First-principles data

| compound | symmetry | case | method | V/N [Å³ per atom] | expt. |
|---|---|---|---|---|---|
| Ru2TaIn | Fm-3m | - | r2SCAN+rVV10 | 16 | - |
| MnPd2F6 | No. 12 | - | r2SCAN+U | 14 | - |
| Mo2C8O2NCl2F2 | No. 38 | - | r2SCAN+rVV10 | 13 | - |
| Ba3NbO6 | P1 | - | r²SCAN | 18 | - |
| Tb4CO3 | No. 13 | - | r²SCAN | 15 | - |
| CaCdF4 | I41/amd | - | r²SCAN | 13 | - |
| Lu3GeS2 | No. 71 | - | r²SCAN | 21 | - |
| Y4GaS3 | No. 166 | - | PBEsol | 21 | - |
| YSc3O6 | No. 206 | - | HSE06 | 13 | - |
| Fe2Sb4O(CO2)4F24 | No. 5 | - | r2SCAN+U+rVV10 | 15 | - |
| LiScGe | No. 189 | - | r²SCAN | 17 | - |
| BiInTeSe | No. 160 | - | HSE06+D3 | 29 | - |
| Si3BC3P | No. 160 | - | r2SCAN+rVV10 | 11 | - |
| Li2Y6N7 | No. 166 | - | PBEsol | 13 | - |
| Zr2Nb2Zn | I4/mmm | - | PBEsol | 19 | - |
| ScAl3O6 | No. 60 | - | r²SCAN | 11 | - |
| Pt4Zn3Al | I4/mmm | - | r²SCAN | 14 | - |
| Ba4Pd | No. 139 | - | r2SCAN+rVV10 | 53 | - |
| OsSb3 | No. 204 | - | r²SCAN | 26 | - |
| TlLa2VMo2O12 | No. 2 | - | r²SCAN | 15 | - |
| Ni3P | I-43d | no spin | r²SCAN | 11 | Ni3P (I-4): volume 10.98 Å³/atom (diffraction) |
| SnO | Pmn21 | - | r2SCAN+rVV10 | 19 | SnO (P4/nmm): volume 18.13 Å³/atom (296 K, diffraction) |
| LiGaGeSi4As2 | No. 160 | - | r2SCAN+rVV10 | 21 | - |
| Zr4O7F | No. 215 | - | r²SCAN | 11 | - |
| LiMo3N4 | Pbcm | - | r²SCAN | 10 | - |
| KCaBr5 | Pnma | - | HSEsol | 38 | - |
| PbLaGaTiO6 | No. 146 | - | r2SCANh | 12 | - |
| Ba2CaLa2Ce3O12 | Amm2 | - | r²SCAN | 16 | - |
| Ti8CN7 | No. 225 | - | r²SCAN | 10 | - |
| Hf3MoC4 | No. 65 | - | r²SCAN | 12 | - |
| KAg3Au2 | No. 65 | - | r²SCAN | 22 | - |
| Li3Nd3Te2O12 | Ia-3d | - | r²SCAN | 12 | - |